Relaxed structures from a DFT study of Be on La's site in La2O3 (P-3m1)

They can include metastable forms and reference structures, such as a clean host or a free molecule. Learned potentials proposed many of the starting structures, and made any amorphous part.

A periodic cell (BeLa23O36, charge +2, net moment 1 μB), relaxed in HSE06:
60
Lattice="7.8705 0 -6.1266 -3.9353 6.8161 -6.1266 3.9353 6.8161 6.1266" pbc="T T T"
O 5.894 5.722 -8.374
O 1.829 5.821 -8.431
O 3.813 8.926 -8.381
La 3.855 4.614 -7.72
La 5.787 7.875 -7.564
La 1.935 7.946 -7.377
O 5.524 3.577 -6.3
O 3.866 6.788 -6.206
O 2.03 10.183 -6.192
O 2.012 3.511 -6.099
O -0.093 6.928 -6.055
O 5.705 10.247 -6.052
O 7.832 6.544 -6.023
O 7.612 0.455 -5.721
O 7.099 1.256 -4.811
La 3.853 2.396 -4.779
La 7.81 9.068 -4.66
La 5.981 5.519 -4.63
La -1.939 5.756 -4.567
La 5.701 12.399 -4.647
La 1.966 5.656 -4.526
La -0.126 9.081 -4.546
La 3.878 9.08 -4.539
O 7.824 11.438 -4.17
O 8.136 3.973 -3.995
O 5.851 7.874 -4.039
O -0.056 4.551 -3.947
O 3.945 4.605 -3.914
O 1.911 7.953 -3.922
O -2.192 8.2 -3.88
O 3.79 11.36 -3.883
Be 8.309 2.355 -3.754
O 4.149 2.158 -2.429
O 7.772 9.12 -2.305
O -0.047 2.247 -2.151
O 6.106 5.658 -2.239
O 1.933 5.648 -2.138
O 9.842 5.691 -2.09
O 3.931 9.077 -2.125
O -0.066 9.008 -2.002
O 1.841 12.607 -2.002
La 2.092 1.323 -1.569
La 5.871 7.906 -1.605
La 9.716 8.031 -1.588
La 7.888 4.379 -1.549
La -0.039 4.513 -1.479
La 4.021 4.514 -1.526
La 1.969 7.892 -1.491
La -0.007 11.251 -1.496
La 3.839 11.385 -1.477
O 2.438 3.369 -0.217
O 4.032 6.721 -0.025
O 1.992 10.234 -0.046
O 8.049 6.993 0.177
La 1.941 5.565 1.545
La 3.87 9.102 1.514
La 5.807 5.76 1.588
O 1.902 7.911 2.099
O 5.866 8.033 2.139
O 3.948 4.511 2.277

A periodic cell (BeLa23O36, charge +1), relaxed in HSE06 with forces of up to 0.31 eV/Å left:
60
Lattice="7.8705 0 -6.1266 -3.9353 6.8161 -6.1266 3.9353 6.8161 6.1266" pbc="T T T"
O 1.863 5.837 -8.394
O 5.882 5.78 -8.358
O 3.814 8.977 -8.369
La 3.876 4.597 -7.679
La 5.806 7.931 -7.535
La 1.936 7.966 -7.37
O 5.54 3.663 -6.229
O 3.881 6.842 -6.157
O 2.009 10.194 -6.174
O 7.765 13.506 -6.159
O 2.011 3.515 -6.057
O 5.747 10.25 -6.074
O 7.813 6.588 -6.014
O -0.105 6.961 -6.047
O 6.963 0.804 -5.339
La 3.829 2.393 -4.758
La 5.957 5.532 -4.624
La -2.048 5.811 -4.567
La 7.851 9.047 -4.57
La 5.807 12.397 -4.646
La 1.929 5.681 -4.514
La -0.11 9.111 -4.533
La 3.899 9.085 -4.514
O 8.117 4.013 -3.999
O 5.867 7.897 -3.987
O 7.838 11.349 -3.997
O -0.099 4.603 -3.948
O 3.9 4.6 -3.912
O 1.923 7.97 -3.904
O -2.225 8.269 -3.897
O 3.84 11.348 -3.883
Be 8.366 2.465 -3.688
O 4.14 2.151 -2.427
O -0.042 2.311 -2.151
O 6.063 5.643 -2.249
O 9.774 5.678 -2.152
O 7.825 9.061 -2.19
O 1.907 5.69 -2.127
O 3.934 9.093 -2.097
O 1.92 12.597 -2.094
O -0.064 9.037 -2.024
La 5.884 7.883 -1.56
La 2.04 1.296 -1.537
La 7.87 4.436 -1.505
La 3.988 4.528 -1.519
La -0.066 4.555 -1.484
La 1.962 7.939 -1.476
La 9.823 7.976 -1.461
La -0.002 11.33 -1.495
La 3.861 11.409 -1.49
O 2.438 3.371 -0.212
O 4.031 6.726 -0.052
O 1.954 10.294 -0.036
O 7.863 6.885 0.156
La 3.869 9.147 1.533
La 1.959 5.588 1.551
La 5.873 5.769 1.568
O 1.954 7.915 2.092
O 5.846 8.063 2.157
O 3.951 4.542 2.261

A periodic cell (BeLa23O36, net moment 1 μB), relaxed in HSE06 with forces of up to 0.16 eV/Å left:
60
Lattice="7.8705 0 -6.1266 -3.9353 6.8161 -6.1266 3.9353 6.8161 6.1266" pbc="T T T"
O 1.927 5.824 -8.384
O 5.882 5.848 -8.388
O 3.822 9.026 -8.367
La 3.938 4.6 -7.653
La 5.83 7.975 -7.547
La 1.935 7.981 -7.44
O 5.7 3.842 -6.291
O 3.882 6.912 -6.163
O 2.009 10.173 -6.152
O 1.955 3.526 -6.1
O 5.794 10.198 -6.098
O 7.855 6.638 -6.001
O -0.076 6.971 -6.047
O 5.533 0.946 -5.11
La 3.795 2.421 -4.686
La 6.014 5.544 -4.601
La -2.067 5.846 -4.624
La -0.096 9.126 -4.553
La 5.926 12.342 -4.644
La 1.909 5.705 -4.538
La 3.926 9.047 -4.548
La 7.912 9.011 -4.53
O 8.109 4.079 -3.971
O -0.084 4.586 -3.961
O 5.917 7.901 -3.952
O 3.916 4.636 -3.938
O 1.935 7.976 -3.92
O -2.267 8.331 -3.947
O 3.932 11.311 -3.932
O 7.902 11.293 -3.937
Be 8.402 2.563 -3.648
O 4.071 2.211 -2.347
O 6.051 5.632 -2.216
O 1.914 5.698 -2.159
O 2.05 12.546 -2.187
O -0.017 2.299 -2.114
O 9.802 5.671 -2.14
O -0.053 8.998 -2.09
O 7.885 9.036 -2.099
O 3.954 9.071 -2.136
La 2.003 1.224 -1.49
La 3.956 4.545 -1.516
La 7.894 4.475 -1.468
La -0.086 4.576 -1.5
La 1.964 7.948 -1.489
La 5.897 7.888 -1.546
La 0.073 11.358 -1.487
La 3.942 11.364 -1.52
La 9.905 7.92 -1.371
O 2.412 3.429 -0.179
O 3.998 6.734 -0.052
O 1.982 10.198 -0.054
O 0.121 13.27 -0.119
O 7.743 6.693 -0.01
La 1.99 5.6 1.544
La 3.877 9.141 1.538
La 5.912 5.715 1.565
O 1.994 7.901 2.135
O 3.978 4.554 2.234
O 5.848 8.02 2.157

A periodic cell (BeLa23O36, charge -1), relaxed in HSE06 with forces of up to 0.13 eV/Å left:
60
Lattice="7.8705 0 -6.1266 -3.9353 6.8161 -6.1266 3.9353 6.8161 6.1266" pbc="T T T"
O 5.944 5.807 -8.378
O 1.937 5.697 -8.244
O 3.99 9.101 -8.223
La 1.991 7.984 -7.723
La 3.976 4.558 -7.635
La 5.922 7.96 -7.533
O 5.731 3.657 -6.313
O 3.979 6.822 -6.165
O 7.913 6.598 -6.054
O 5.956 10.176 -6.145
O -0.171 6.95 -6.009
La 3.987 2.256 -4.616
La 6.028 5.507 -4.612
La 1.965 5.682 -4.634
La -2.031 5.863 -4.604
La 3.969 9.036 -4.629
La -0.045 9.124 -4.625
La 7.932 9.066 -4.573
La 5.965 12.541 -4.578
O -0.048 4.564 -4.014
O 3.957 4.558 -3.993
O 5.961 7.885 -4.013
O 1.98 7.959 -4.003
O -2.26 8.332 -3.951
O 3.984 11.327 -3.989
O 5.835 1.086 -3.944
O 8.082 4.076 -3.942
O 7.92 11.344 -3.931
Be 8.405 2.562 -3.595
O 1.957 5.696 -2.258
O 0.021 2.284 -2.155
O 3.955 2.261 -2.212
O 6.059 5.638 -2.244
O 9.82 5.67 -2.183
O 0.009 8.984 -2.175
O 3.977 9.043 -2.228
O 7.911 9.045 -2.179
O 2.05 12.507 -2.182
La 2.006 7.933 -1.556
La 5.951 7.905 -1.551
La 1.988 1.166 -1.493
La 0 4.549 -1.529
La 3.967 4.559 -1.54
La 9.906 7.929 -1.481
La 0.046 11.339 -1.486
La 3.951 11.3 -1.536
La 7.926 4.548 -1.409
O 2.333 3.601 -0.145
O 4.022 6.792 -0.082
O 1.989 10.123 -0.086
O 0.015 13.308 -0.131
O 5.937 3.445 -0.019
O 7.898 6.8 -0.013
O 5.853 10.205 -0.038
La 1.986 5.565 1.518
La 5.945 5.681 1.538
La 3.954 9.098 1.503
O 3.992 4.551 2.225
O 2.02 7.907 2.164
O 5.916 7.961 2.168

A periodic cell (BeLa23O36, net moment 1 μB), relaxed in HSE06 with forces of up to 0.13 eV/Å left:
60
Lattice="7.8705 0 -6.1266 -3.9353 6.8161 -6.1266 3.9353 6.8161 6.1266" pbc="T T T"
O 5.925 5.839 -8.416
O 3.989 9.115 -8.297
O 1.931 5.706 -8.248
La 1.976 7.997 -7.731
La 3.978 4.582 -7.646
La 5.908 7.978 -7.551
O 5.749 3.69 -6.329
O 3.988 6.849 -6.172
O 5.938 10.161 -6.183
O 1.945 3.414 -6.106
O -0.143 6.921 -6.014
La 3.946 2.264 -4.587
La 6.055 5.518 -4.632
La 1.973 5.652 -4.611
La -2.031 5.86 -4.636
La 3.995 9.007 -4.6
La 0.034 9.056 -4.585
La 7.934 9.09 -4.563
La 5.939 12.552 -4.568
O -2.233 8.4 -4.055
O 8.128 4.109 -4.013
O -0.054 4.573 -4.004
O 3.992 4.568 -3.965
O 2.007 7.914 -3.96
O 5.981 7.878 -3.99
O 3.994 11.303 -3.993
O 5.785 1.098 -3.942
O 7.903 11.364 -3.949
Be 8.436 2.602 -3.648
O 0.019 2.288 -2.156
O 1.982 5.618 -2.195
O 6.047 5.611 -2.233
O 9.824 5.698 -2.177
O 0.028 8.961 -2.182
O 3.993 9.03 -2.186
O 7.912 9.064 -2.162
O 2.042 12.465 -2.204
O 3.895 2.303 -2.147
La -0.068 4.563 -1.557
La 4.048 4.592 -1.572
La 1.945 1.082 -1.513
La 2.016 7.9 -1.521
La 5.98 7.91 -1.547
La 0.042 11.327 -1.508
La 3.955 11.295 -1.535
La 7.957 4.54 -1.406
La 9.909 7.96 -1.449
O 0.053 13.327 -0.169
O 2.132 3.502 -0.134
O 3.994 6.731 -0.066
O 1.974 10.132 -0.066
O 5.93 3.414 -0.029
O 7.873 6.789 -0.021
O 0.048 6.638 0.066
La 5.946 5.653 1.53
La 3.952 9.119 1.518
La 2.009 5.664 1.563
O 3.967 4.515 2.177
O 2.019 7.937 2.188
O 5.899 7.936 2.169

A periodic cell (BeLa23O36, charge +3, net moment 2 μB), relaxed in HSE06 with forces of up to 0.34 eV/Å left:
60
Lattice="7.8705 0 -6.1266 -3.9353 6.8161 -6.1266 3.9353 6.8161 6.1266" pbc="T T T"
O 5.869 5.742 -8.394
O 1.823 5.829 -8.442
O 3.801 8.939 -8.414
La 3.85 4.617 -7.731
La 5.784 7.894 -7.586
La 1.924 7.943 -7.384
O 5.526 3.593 -6.305
O 3.861 6.815 -6.206
O 1.98 10.18 -6.186
O 2.026 3.497 -6.062
O -0.08 6.94 -6.053
O 5.705 10.215 -6.096
O 7.846 6.575 -6.027
O 7.626 0.455 -5.74
O 7.11 1.262 -4.828
La 3.839 2.4 -4.761
La 5.993 5.532 -4.658
La 7.82 9.072 -4.653
La 5.7 12.399 -4.656
La -1.952 5.774 -4.587
La 1.971 5.631 -4.519
La -0.04 9.032 -4.477
La 3.905 9.048 -4.534
O 7.812 11.444 -4.189
O 8.168 3.978 -4.042
O -0.072 4.567 -3.95
O 5.869 7.861 -4.016
O 3.978 4.613 -3.904
O 1.94 7.917 -3.88
O -2.169 8.247 -3.935
O 3.799 11.334 -3.897
Be 8.317 2.366 -3.786
O 4.064 2.212 -2.346
O 7.773 9.13 -2.294
O 6.081 5.626 -2.226
O -0.025 2.257 -2.144
O 1.963 5.587 -2.11
O 9.843 5.704 -2.078
O 3.951 9.062 -2.108
O -0.042 8.99 -2.024
O 1.843 12.581 -2.021
La 2.053 1.231 -1.619
La 7.917 4.368 -1.553
La 4.085 4.548 -1.559
La 5.894 7.911 -1.589
La 9.723 8.059 -1.567
La -0.081 4.533 -1.49
La 1.986 7.865 -1.456
La -0.01 11.229 -1.5
La 3.847 11.365 -1.487
O 2.175 3.494 -0.134
O 4.01 6.679 -0.029
O 1.995 10.228 -0.049
O 8.043 7.012 0.173
La 3.882 9.12 1.528
La 1.965 5.624 1.582
La 5.81 5.72 1.559
O 1.916 7.942 2.121
O 5.867 7.995 2.139
O 3.944 4.48 2.263

A periodic cell (BeLa23O36, charge +2, net moment 1 μB), relaxed in DD-RSH-CAM with forces of up to 0.13 eV/Å left:
60
Lattice="7.8705 0 -6.1266 -3.9353 6.8161 -6.1266 3.9353 6.8161 6.1266" pbc="T T T"
O 5.887 5.726 -8.376
O 1.83 5.817 -8.435
O 3.822 8.924 -8.379
La 3.851 4.61 -7.729
La 5.785 7.874 -7.566
La 1.932 7.944 -7.389
O 5.502 3.598 -6.294
O 3.855 6.791 -6.213
O 2.037 10.167 -6.211
O 2.012 3.518 -6.095
O -0.102 6.941 -6.058
O 7.832 6.513 -6.015
O 5.701 10.252 -6.045
O 7.61 0.456 -5.701
O 7.119 1.246 -4.797
La 3.837 2.406 -4.781
La 5.969 5.523 -4.633
La -1.958 5.76 -4.564
La 7.813 9.069 -4.646
La 5.698 12.391 -4.646
La 1.96 5.657 -4.524
La -0.125 9.075 -4.544
La 3.867 9.082 -4.546
O 7.823 11.428 -4.165
O 8.159 3.963 -3.974
O -0.068 4.559 -3.953
O 5.845 7.879 -4.04
O 3.936 4.616 -3.907
O 1.911 7.949 -3.917
O -2.185 8.208 -3.866
O 3.784 11.358 -3.887
Be 8.328 2.357 -3.733
O 4.145 2.165 -2.436
O 7.769 9.113 -2.299
O -0.047 2.254 -2.152
O 6.116 5.654 -2.244
O 1.929 5.654 -2.138
O 9.842 5.69 -2.088
O 3.932 9.077 -2.134
O -0.068 9.006 -1.993
O 1.84 12.601 -2.011
La 2.096 1.323 -1.587
La 5.864 7.899 -1.616
La 9.718 8.03 -1.587
La 7.896 4.366 -1.549
La -0.048 4.52 -1.497
La 4.018 4.52 -1.528
La 1.969 7.899 -1.501
La -0.009 11.245 -1.506
La 3.843 11.389 -1.488
O 2.464 3.359 -0.218
O 4.036 6.714 -0.035
O 2.001 10.239 -0.049
O 8.081 7.016 0.188
La 3.869 9.105 1.527
La 1.952 5.56 1.559
La 5.804 5.761 1.59
O 1.905 7.909 2.098
O 5.858 8.029 2.132
O 3.956 4.503 2.276

A periodic cell (BeLa23O36, charge +1), relaxed in DD-RSH-CAM with forces of up to 0.27 eV/Å left:
60
Lattice="7.8705 0 -6.1266 -3.9353 6.8161 -6.1266 3.9353 6.8161 6.1266" pbc="T T T"
O 1.847 5.838 -8.4
O 5.866 5.784 -8.36
O 3.82 8.977 -8.366
La 3.86 4.6 -7.683
La 5.808 7.931 -7.537
La 1.932 7.97 -7.378
O 5.526 3.673 -6.221
O 3.873 6.854 -6.16
O 2.02 10.182 -6.18
O 7.774 13.474 -6.171
O 5.745 10.252 -6.068
O 2.006 3.527 -6.048
O 7.804 6.57 -6.003
O -0.103 6.977 -6.047
O 6.972 0.752 -5.365
La 3.809 2.406 -4.766
La 5.954 5.532 -4.619
La -2.042 5.811 -4.562
La 7.852 9.05 -4.56
La 5.808 12.372 -4.648
La 1.931 5.687 -4.508
La -0.118 9.117 -4.534
La 3.898 9.079 -4.515
O 8.134 4.011 -3.974
O 5.873 7.899 -3.984
O 7.847 11.347 -3.994
O -0.099 4.608 -3.944
O 3.895 4.608 -3.905
O 1.92 7.977 -3.895
O -2.229 8.275 -3.882
O 3.832 11.345 -3.887
Be 8.383 2.475 -3.661
O 4.135 2.15 -2.44
O 6.069 5.641 -2.251
O 9.782 5.685 -2.156
O 7.828 9.061 -2.189
O -0.048 2.316 -2.149
O 1.899 5.683 -2.125
O 3.935 9.089 -2.098
O 1.929 12.604 -2.103
O -0.057 9.034 -2.017
La 5.889 7.876 -1.56
La 2.046 1.306 -1.547
La 7.876 4.436 -1.511
La 3.989 4.527 -1.52
La -0.083 4.569 -1.492
La 1.966 7.933 -1.479
La 9.823 7.97 -1.472
La 0.012 11.334 -1.505
La 3.853 11.406 -1.498
O 2.456 3.361 -0.21
O 4.038 6.718 -0.061
O 1.961 10.291 -0.038
O 7.871 6.89 0.167
La 3.864 9.157 1.542
La 1.957 5.585 1.551
La 5.869 5.781 1.571
O 1.954 7.913 2.086
O 5.837 8.069 2.158
O 3.953 4.55 2.261

A periodic cell (BeLa23O36, net moment 1 μB), relaxed in DD-RSH-CAM with forces of up to 0.17 eV/Å left:
60
Lattice="7.8705 0 -6.1266 -3.9353 6.8161 -6.1266 3.9353 6.8161 6.1266" pbc="T T T"
O 1.923 5.816 -8.387
O 5.88 5.846 -8.396
O 3.826 9.026 -8.368
La 3.941 4.598 -7.652
La 5.825 7.975 -7.552
La 1.926 7.982 -7.449
O 5.699 3.859 -6.286
O 3.866 6.921 -6.164
O 2.013 10.161 -6.156
O 1.954 3.535 -6.093
O 5.79 10.202 -6.086
O 7.851 6.62 -5.996
O -0.084 6.978 -6.041
O 5.522 0.944 -5.13
La 3.784 2.433 -4.691
La 6.006 5.546 -4.6
La -2.069 5.849 -4.619
La 5.927 12.331 -4.642
La 1.902 5.711 -4.527
La 3.924 9.044 -4.548
La 7.91 9.009 -4.523
La -0.093 9.125 -4.545
O 8.118 4.077 -3.956
O -0.092 4.584 -3.958
O 5.919 7.901 -3.955
O 3.905 4.639 -3.94
O 1.936 7.976 -3.911
O -2.264 8.342 -3.929
O 3.935 11.308 -3.932
O 7.907 11.289 -3.933
Be 8.407 2.568 -3.633
O 4.063 2.212 -2.362
O 6.05 5.633 -2.227
O 1.905 5.696 -2.158
O 2.058 12.549 -2.19
O -0.018 2.303 -2.118
O 9.808 5.678 -2.143
O -0.048 9 -2.077
O 7.893 9.031 -2.104
O 3.956 9.069 -2.138
La 5.899 7.884 -1.556
La 2.01 1.223 -1.504
La 3.953 4.545 -1.519
La 7.892 4.474 -1.472
La -0.095 4.582 -1.509
La 1.969 7.948 -1.492
La 0.08 11.373 -1.482
La 3.943 11.36 -1.531
La 9.907 7.914 -1.388
O 2.429 3.416 -0.175
O 4.008 6.731 -0.058
O 1.99 10.197 -0.053
O 0.133 13.272 -0.1
O 7.74 6.688 -0.01
La 1.999 5.589 1.545
La 3.872 9.142 1.541
La 5.914 5.713 1.568
O 1.994 7.896 2.128
O 3.984 4.554 2.243
O 5.845 8.027 2.153

A periodic cell (BeLa23O36, charge -1), relaxed in DD-RSH-CAM with forces of up to 0.16 eV/Å left:
60
Lattice="7.8705 0 -6.1266 -3.9353 6.8161 -6.1266 3.9353 6.8161 6.1266" pbc="T T T"
O 5.948 5.808 -8.389
O 1.94 5.694 -8.241
O 3.982 9.099 -8.228
La 1.981 7.982 -7.733
La 3.99 4.553 -7.633
La 5.917 7.959 -7.542
O 5.734 3.667 -6.299
O 3.972 6.826 -6.169
O 5.956 10.168 -6.151
O 7.909 6.58 -6.053
O -0.192 6.96 -5.999
La 3.983 2.253 -4.612
La 6.022 5.517 -4.615
La 1.964 5.683 -4.626
La -2.028 5.868 -4.602
La 3.97 9.032 -4.634
La -0.05 9.123 -4.615
La 7.934 9.07 -4.568
La 5.963 12.534 -4.575
O -0.047 4.564 -4.011
O 3.951 4.556 -3.996
O 5.965 7.891 -4.017
O 1.981 7.956 -4.006
O 3.988 11.322 -3.989
O 5.819 1.075 -3.938
O 8.087 4.077 -3.924
O -2.259 8.342 -3.931
O 7.926 11.345 -3.927
Be 8.413 2.57 -3.58
O 6.059 5.641 -2.255
O 1.948 5.696 -2.263
O 0.02 2.279 -2.152
O 3.952 2.263 -2.218
O 9.822 5.677 -2.184
O 0.01 8.98 -2.17
O 3.976 9.043 -2.239
O 7.917 9.038 -2.182
O 2.064 12.511 -2.182
La 2.009 7.936 -1.564
La 5.947 7.903 -1.565
La 1.999 1.165 -1.501
La -0.008 4.551 -1.538
La 3.961 4.561 -1.544
La 9.904 7.92 -1.49
La 0.052 11.35 -1.492
La 3.959 11.29 -1.547
La 7.923 4.551 -1.417
O 2.344 3.61 -0.136
O 4.028 6.792 -0.082
O 1.993 10.12 -0.087
O 0.024 13.303 -0.118
O 5.939 3.445 -0.022
O 7.893 6.799 -0.018
O 5.848 10.205 -0.033
La 1.986 5.56 1.524
La 5.947 5.678 1.545
La 3.951 9.1 1.508
O 3.996 4.553 2.226
O 2.018 7.909 2.171
O 5.916 7.965 2.17

A periodic cell (BeLa23O36, net moment 1 μB), relaxed in DD-RSH-CAM with forces of up to 0.10 eV/Å left:
60
Lattice="7.8705 0 -6.1266 -3.9353 6.8161 -6.1266 3.9353 6.8161 6.1266" pbc="T T T"
O 5.915 5.844 -8.422
O 3.979 9.115 -8.289
O 1.919 5.707 -8.244
La 1.97 8.001 -7.733
La 3.972 4.592 -7.647
La 5.905 7.987 -7.559
O 5.751 3.722 -6.339
O 3.992 6.859 -6.172
O 5.938 10.157 -6.183
O -0.175 6.938 -6.005
La 3.936 2.271 -4.588
La 6.065 5.517 -4.638
La 1.98 5.643 -4.607
La -2.04 5.871 -4.634
La 3.996 9 -4.602
La 0.035 9.053 -4.579
La 7.936 9.097 -4.562
La 5.935 12.549 -4.566
O 8.148 4.114 -3.969
O -0.056 4.578 -4.007
O 3.997 4.572 -3.967
O 2.007 7.911 -3.962
O 5.987 7.882 -3.992
O -2.222 8.412 -4.001
O 3.995 11.298 -3.994
O 5.757 1.086 -3.932
O 7.896 11.363 -3.943
Be 8.449 2.612 -3.616
O 0.017 2.288 -2.161
O 3.888 2.308 -2.151
O 1.988 5.614 -2.204
O 6.055 5.617 -2.245
O 9.837 5.708 -2.174
O 0.042 8.951 -2.18
O 3.995 9.021 -2.195
O 7.914 9.071 -2.164
O 2.042 12.45 -2.215
La -0.077 4.574 -1.571
La 4.062 4.598 -1.579
La 5.984 7.907 -1.555
La 1.947 1.069 -1.53
La 2.026 7.891 -1.524
La 9.904 7.962 -1.459
La 0.042 11.317 -1.507
La 3.955 11.278 -1.547
La 7.963 4.545 -1.41
O 0.071 13.31 -0.17
O 2.122 3.499 -0.139
O 4 6.723 -0.073
O 1.981 10.118 -0.067
O 5.929 3.426 -0.031
O 7.867 6.786 -0.027
O 5.864 10.228 0.022
O 0.053 6.612 0.071
La 5.943 5.645 1.522
La 3.951 9.124 1.521
La 2.012 5.669 1.568
O 3.965 4.512 2.18
O 2.015 7.939 2.191
O 5.899 7.931 2.164

A periodic cell (BeLa23O36, charge +3, net moment 2 μB), relaxed in DD-RSH-CAM with forces of up to 0.11 eV/Å left:
60
Lattice="7.8705 0 -6.1266 -3.9353 6.8161 -6.1266 3.9353 6.8161 6.1266" pbc="T T T"
O 1.816 5.822 -8.444
O 5.871 5.759 -8.4
O 3.812 8.939 -8.4
La 3.86 4.623 -7.739
La 5.779 7.901 -7.578
La 1.921 7.942 -7.395
O 5.524 3.616 -6.306
O 3.843 6.824 -6.212
O 1.961 10.166 -6.194
O 2.034 3.5 -6.057
O -0.096 6.963 -6.054
O 5.705 10.22 -6.093
O 7.849 6.543 -6.024
O 7.618 0.468 -5.709
O 7.126 1.263 -4.808
La 3.834 2.401 -4.773
La 5.701 12.389 -4.653
La 6.004 5.526 -4.642
La -1.96 5.776 -4.583
La 7.82 9.079 -4.641
La 1.976 5.631 -4.522
La -0.031 9.026 -4.473
La 3.898 9.039 -4.536
O 7.818 11.441 -4.187
O 8.168 3.989 -3.988
O -0.075 4.576 -3.957
O 5.87 7.863 -4.02
O 3.979 4.616 -3.905
O 1.937 7.908 -3.873
O -2.166 8.271 -3.913
O 3.793 11.328 -3.91
Be 8.329 2.385 -3.752
O 4.052 2.214 -2.359
O 7.772 9.128 -2.289
O -0.025 2.263 -2.158
O 6.084 5.624 -2.218
O 1.966 5.578 -2.118
O 9.851 5.699 -2.07
O 3.956 9.056 -2.116
O -0.035 8.98 -2.019
O 1.842 12.576 -2.035
La 2.052 1.226 -1.638
La 7.916 4.365 -1.558
La 4.094 4.553 -1.57
La 5.891 7.901 -1.605
La 9.722 8.056 -1.568
La -0.086 4.542 -1.514
La 1.996 7.855 -1.463
La -0.005 11.216 -1.506
La 3.844 11.356 -1.502
O 2.169 3.482 -0.145
O 2.001 10.228 -0.057
O 4.012 6.663 -0.04
O 8.085 7.033 0.181
La 3.871 9.128 1.524
La 1.951 5.625 1.6
La 5.799 5.715 1.561
O 1.914 7.941 2.119
O 5.856 7.993 2.129
O 3.936 4.476 2.261
